Crystal; Space group; System; Theory; Volume [Å^3/atom]; experimental value
La2IrSn4; Amm2; -; SevenNet-0 (machine-learned potential); 27.2; -
InGaO3; R32; -; DFT (PBE); 11.6; InGaO3 (P63/mmc): volume 11.42 Å³/atom (diffraction)
Mg2ZnO3; P-3m1; -1.2% (0001) biaxial strain; DFT-LDA; 9.0; -
cubic perovskite barium titanate; -; +1% (001) biaxial strain; DFT (PBE); 13.3; unstrained BaTiO3 (Pm-3m): volume 12.87 Å³/atom (diffraction)